Simulation summary

SnS (P21/m), +1% biaxial strain in the (001) plane; r²SCAN+rVV10; volume: 24.6 Å³/atom [measured: unstrained SnS (Pnma): volume = 24.31 Å³/atom (diffraction)]
NiCu5 (No. 65), 2.5 GPa; PET-OMAD-S (machine-learned potential); volume: 10.9 Å³/atom
VPO5 (P42/mbc); GGA-PBEsol; volume: 13.1 Å³/atom [measured: VPO5 (Pnma): volume = 11.87 Å³/atom (diffraction)]
K4NiO4 (No. 12), AFM, alternating (110) planes; r²SCAN; volume: 17.5 Å³/atom
B4NP2As (No. 25); SevenNet-l3i5 (machine-learned potential) (remark: doubtful: it relaxed to a cell whose proportions differ from the given one's by over 8%); volume: 10.6 Å³/atom
RuI3 (P63/mcm); r²SCAN+D3(BJ); volume: 32.6 Å³/atom
tungsten thiotetrabromide (No. 2), 2 GPa; r²SCAN+D3(BJ); volume: 26.3 Å³/atom [measured: WSBr4 (P21/c) at ambient pressure: volume = 29.21 Å³/atom (diffraction)]
Ta6GaSi (No. 187); GGA-PBEsol; volume: 16.8 Å³/atom
Pb5MgSe3Te3 (No. 156); HSE; volume: 30.3 Å³/atom
CsUCuSe3 (Cmcm), +1.5% biaxial strain in the (100) plane; DFT-LDA; volume: 27.4 Å³/atom [measured: unstrained CsUCuSe3 (Cmcm): volume = 29.22 Å³/atom (153 K, diffraction)]
ruthenium tetroxide (No. 15); PET-OMat-S+D3(BJ) (machine-learned potential); volume: 15.7 Å³/atom
ordered Ga0.2Al0.8As (No. 119), +1% axial strain in the [110] direction; r²SCAN; volume: 22.9 Å³/atom
Cd2Hg4S3Se3 (No. 156), (0001)-plane biaxial strain: +2.4%; GGA-PBEsol; volume: 27.6 Å³/atom
Ti3IrCu2Al3 (No. 189), 12 GPa; MACE-MPA-0 (machine-learned potential); volume: 14.1 Å³/atom
BaHTeI (No. 186); SevenNet-0 (machine-learned potential); volume: 39.2 Å³/atom
BaAgAlF6 (P312), at 6 GPa; PET-MAD-S 1.6 (machine-learned potential); volume: 14.7 Å³/atom
RbPbRhF6 (F-43m), at 2 GPa; OFR2; volume: 13.9 Å³/atom
carbon tetrafluoride (No. 15), 8 GPa; HSE06+D3; volume: 9.5 Å³/atom
Cs2PdH6 (No. 225); SOGGA; volume: 19.2 Å³/atom
Ta4V2FeCo (No. 123); GGA-PBEsol; volume: 14.5 Å³/atom
PtPd2In (No. 123); optB88-vdW; volume: 16.7 Å³/atom
Cd5S2Se3 (I4/mmm), -2.4% uniaxial strain along [001]; PET-OMat-S (machine-learned potential); volume: 22.4 Å³/atom
LaAuIn5 (No. 123); GGA-PBEsol; volume: 24.8 Å³/atom
CdGa2 (No. 139); OFR2; volume: 18.9 Å³/atom
VPd5Si (No. 123); r²SCAN+D3(BJ)-ATM; volume: 14.7 Å³/atom
TaGe (No. 71); vdW-DF3-opt1; volume: 17.1 Å³/atom
PbAl2ZrO6 (No. 38); HSE; volume: 11.2 Å³/atom
In6AlSb6As (No. 160), 2 GPa; GGA-PBEsol; volume: 31.6 Å³/atom
Ta7Ge (No. 200); WC; volume: 17.5 Å³/atom
Fe2RuNi2Cu (No. 5), spin-parallel state; GGA-PBEsol; volume: 11.2 Å³/atom
SiH8 (No. 119), 2 GPa; r²SCAN+D3(BJ); volume: 8.6 Å³/atom
In2AlBSb4 (No. 38); PET-MAD-S 1.6 (machine-learned potential); volume: 28.8 Å³/atom